DFT results

According to DFT-HSE06, tetragonal BaAl4Sb2O12 (I4/m) has a high-frequency dielectric constant of 3.24, a refr. index of 1.80, a birefringence of 0.037, a sub-gap reflectivity R of 0.082 and an optical polarizability of 21.9 Å³ per formula unit.
At the HSE06 with spin–orbit coupling level, holes in skutterudite RhP3 shows a Seebeck coefficient (1e+18 cm⁻³ doping, 300 K) of -16 uV/K, a Seebeck coefficient (1e+19 cm⁻³ doping, 300 K) of 2 uV/K and a Seebeck coefficient (1e+20 cm⁻³ doping, 300 K) of 24 uV/K.
At the r2SCAN with spin–orbit coupling level, holes in orthorhombic SrGa2S4 (Cccm) shows a Seebeck coefficient (1e+18 cm⁻³ doping, 300 K) of 633 uV/K, a Seebeck coefficient (1e+19 cm⁻³ doping, 300 K) of 435 uV/K, a Seebeck coefficient (1e+20 cm⁻³ doping, 300 K) of 242 uV/K and a Seebeck coefficient (1e+21 cm⁻³ doping, 300 K) of 74 uV/K.
According to DFT-r2SCAN, CuPN2 (I-42d) (remark: signs depend on the cell's orientation) has a SHG coefficient d14 of 5.61 pm/V.
According to DFT-r2SCAN, tetragonal Hf3Pd4Sb4 (I-42m) (remark: signs depend on the cell's orientation) has an e14 component of the piezoelectric stress tensor of 0.13 C/m² and an e36 component of the piezoelectric stress tensor of 0.15 C/m².
According to DFT-r2SCAN, rhombohedral MgHfO3 (R3c) (evaluated at temperature T = 300 K) has a median MFP of heat-carrying phonons of 73 nm, a median speed of heat-carrying phonons of 3.2 km/s and a median heat-carrier lifetime of 22 ps.
At the DFT-r2SCAN level, Na3BiO3 (I-43m) shows a maximum phonon wavenumber of 635 cm-1, a ⟨ω_ph⟩ of 253 cm-1, a Debye temperature Θ_D based on the mean phonon frequency ⟨ω⟩ of 486 K, a largest gap in the vibrational density of states (VDOS) of 174 cm-1, an energy of zero-point lattice vibrations of 47.1 meV per atom and a specific isochoric heat capacity c_v at T = 298 K of 0.463 J g⁻¹ K⁻¹.
According to DFT-r2SCAN, monoclinic Hf2TiNi2Pd2As4 (Pm) (evaluated at temperature T = 600 K) (remark: metallic, and in good metals electrons carry most of the heat; the lattice part leaves out scattering by electrons, so may be too high) has a lattice thermal conductivity κ_L of 2.2 W m⁻¹ K⁻¹, an isotopically pure lattice thermal conductivity of 2.2 W m⁻¹ K⁻¹, a κ_L at 100 nm grain size of 1.6 W m⁻¹ K⁻¹, a phonon thermal diffusivity D_ph of 0.87 mm²/s, a constant-volume heat capacity of 2.49 MJ/(m³ K) and a heat-capacity-weighted mean anharmonic linewidth relative to frequency (%) of 3.0.
According to r2SCAN+rVV10, cubic K6MgBr8 (Fm-3m) has an average frequency weighted by the K partial VDOS of 115 cm-1, an average frequency weighted by the Mg partial VDOS of 198 cm-1 and an average frequency weighted by the Br partial VDOS of 85 cm-1.
According to DFT-r2SCAN, orthorhombic Sr2CuGe3 (Fmmm) has a T_c (μ* = 0.10) of 0.00 K and a T_c (μ* = 0.16) of 0.00 K.
At the r2SCAN+rVV10 level, monoclinic Cs2UO2Se2 (C2/m) shows a maximum phonon wavenumber of 855 cm-1, a highest long-wavelength LO phonon frequency ω_LO of 855 cm-1, a ⟨ω_ph⟩ of 184 cm-1, a Debye temperature Θ_D based on the mean phonon frequency ⟨ω⟩ of 353 K, a largest gap in the vibrational density of states (VDOS) of 446 cm-1 and an energy of zero-point lattice vibrations of 34.2 meV per atom.
At the r2SCAN+rVV10 and r2SCAN level, orthorhombic SrAu2SnSe4 (I222) (remark: signs depend on the cell's orientation) shows an e14 component of the piezoelectric stress tensor of 0.40 C/m², an e25 component of the piezoelectric stress tensor of 0.06 C/m² and an e36 component of the piezoelectric stress tensor of 0.76 C/m².
According to r2SCAN+rVV10, β-KBiP2Se6 has a maximum phonon wavenumber of 524 cm-1, a highest long-wavelength LO phonon frequency ω_LO of 524 cm-1, a ⟨ω_ph⟩ of 170 cm-1, a Debye temperature Θ_D based on the mean phonon frequency ⟨ω⟩ of 326 K, a largest gap in the vibrational density of states (VDOS) of 115 cm-1 and an energy of zero-point lattice vibrations of 31.6 meV per atom.
According to HSE06 with spin–orbit coupling, CB electrons in monoclinic C2H3CuN4 (P21/c) has a Seebeck coefficient (1e+18 cm⁻³ doping, 900 K) of -719 uV/K, a Seebeck coefficient (1e+19 cm⁻³ doping, 900 K) of -521 uV/K, a Seebeck coefficient (1e+20 cm⁻³ doping, 900 K) of -324 uV/K and a Seebeck coefficient (1e+21 cm⁻³ doping, 900 K) of -133 uV/K.
According to DFT-r2SCAN, tetragonal Sr2TiO3F2 (P4/nmm) (evaluated at temperature T = 300 K) has a lattice contribution to the thermal conductivity along a within one grain of size 100 nm of 3.7 W m⁻¹ K⁻¹, a κ_L ∥ b (within one 100 nm grain) of 3.7 W m⁻¹ K⁻¹ and a κ_L ∥ c (within one 100 nm grain) of 1.1 W m⁻¹ K⁻¹.
According to DFT-r2SCAN, monoclinic Tl2C2O4 (P21/c) has a volume of 16.1 Å^3/atom. Measurements on it find a volume of 15.88 Å³/atom (296 K, diffraction).
At the r2SCAN+rVV10 level, PtSe2 (R-3m) (at 600 K) shows a cubic-to-harmonic force ratio in percent at classical thermal displacements of 20, a four-phonon scattering as a percentage of all scattering of heat-carrying phonons of 10 and a percentage of κ_lat carried by phonon coherences of 0.00.
According to r2SCAN+rVV10, monoclinic Cs2Ba3Cu2Sb2S10 (C2/m) has a mean Cs on-site force constant of 36 N/m, a mean Ba on-site force constant of 58 N/m, a mean Cu on-site force constant of 67 N/m, a mean Sb on-site force constant of 185 N/m and a mean S on-site force constant of 104 N/m.
According to DFT-r2SCAN, cubic Hg3OCl4 (P213) has a specific isochoric heat capacity c_v at T = 298 K of 0.243 J g⁻¹ K⁻¹.
At the DFT-r2SCAN level, orthorhombic Li2CdSnS4 (Pmn21) (remark: signs depend on the cell's orientation) shows a purely electronic Pockels coefficient r33 of 2.15 pm/V, a purely electronic Pockels coefficient r23 of -1.18 pm/V, a purely electronic Pockels coefficient r51 of -0.75 pm/V, a purely electronic Pockels coefficient r42 of -1.10 pm/V and a purely electronic Pockels coefficient r13 of -0.73 pm/V.
At the DFT-r2SCAN level, tetragonal Al2SbAs (I-42d) shows a powder d_eff of 33.9 pm/V, a largest second-harmonic generation d coefficient for all-parallel polarisations of 46.4 pm/V and a Miller's ratio of 0.058 pm/V.
According to HSE06 with spin–orbit coupling, CB electrons in orthorhombic LiBNH5 (Pbca) has a (S²σ/τ)_max at T = 300 K of 3.1 ×10¹⁰ W/(m K² s), a (S²σ/τ)_max at T = 600 K of 9.1 ×10¹⁰ W/(m K² s) and a (S²σ/τ)_max at T = 900 K of 16 ×10¹⁰ W/(m K² s).
At the DFT-r2SCAN level, monoclinic AgCrTeO6 (Cc) shows a volume of 12.0 Å^3/atom.
At the DFT-r2SCAN level, monoclinic Ag2PbO2 (C2/c) (evaluated at temperature T = 300 K) shows a lattice contribution to the thermal conductivity along a within one grain of size 100 nm of 2.0 W m⁻¹ K⁻¹, a κ_L ∥ b (within one 100 nm grain) of 1.3 W m⁻¹ K⁻¹ and a κ_L ∥ c (within one 100 nm grain) of 2.0 W m⁻¹ K⁻¹.
According to DFT-r2SCAN, rhombohedral Nb4GaC2 (R-3m) has a resistivity ρ_a at T = 300 K of 26 μΩ cm and a resistivity ρ_c at T = 300 K of 26 μΩ cm.
According to DFT-r2SCAN, LiBO2 (I-42d) (remark: signs depend on the cell's orientation) has a SHG coefficient d14 of 0.64 pm/V.
At the DFT-r2SCAN level, hexagonal Rb2Se2 (P-62m) (remark: signs depend on the cell's orientation) shows a SHG coefficient d11 of 0.34 pm/V.
At the r2SCAN with spin–orbit coupling level, holes in KBPO4F (Cc) (remark: The holes are so heavy that they may hop rather than move in bands, which the calculation assumes) shows a Seebeck coefficient (1e+18 cm⁻³ doping, 600 K) of 864 uV/K, a Seebeck coefficient (1e+19 cm⁻³ doping, 600 K) of 666 uV/K, a Seebeck coefficient (1e+20 cm⁻³ doping, 600 K) of 467 uV/K and a Seebeck coefficient (1e+21 cm⁻³ doping, 600 K) of 267 uV/K.
At the DFT-r2SCAN level, orthorhombic Te2SO4F6 (P212121) (remark: signs depend on the cell's orientation) shows an e14 component of the piezoelectric stress tensor of -0.19 C/m², an e25 component of the piezoelectric stress tensor of -0.09 C/m² and an e36 component of the piezoelectric stress tensor of -0.13 C/m².
At the r2SCAN with spin–orbit coupling level, CB electrons in PbFCl-type PrOCl (P4/nmm) shows a Seebeck coefficient (1e+18 cm⁻³ doping, 600 K) of -501 uV/K, a Seebeck coefficient (1e+19 cm⁻³ doping, 600 K) of -305 uV/K and a Seebeck coefficient (1e+20 cm⁻³ doping, 600 K) of -130 uV/K.
According to r2SCAN with spin–orbit coupling, CB electrons in orthorhombic Mg3Ti2O7 (Cmc21) has a (S²σ/τ)_max at T = 300 K of 17 ×10¹⁰ W/(m K² s), a (S²σ/τ)_max at T = 600 K of 33 ×10¹⁰ W/(m K² s) and a (S²σ/τ)_max at T = 900 K of 39 ×10¹⁰ W/(m K² s).
At the DFT-r2SCAN level, monoclinic K4P2S6·4H2O (P21/c) shows a root-mean-square displacement of K along one axis at 298 K of 0.172 angstrom, a root-mean-square displacement of H along one axis at 298 K of 0.213 angstrom, a root-mean-square displacement of P along one axis at 298 K of 0.123 angstrom, a root-mean-square displacement of O along one axis at 298 K of 0.172 angstrom and a root-mean-square displacement of S along one axis at 298 K of 0.150 angstrom.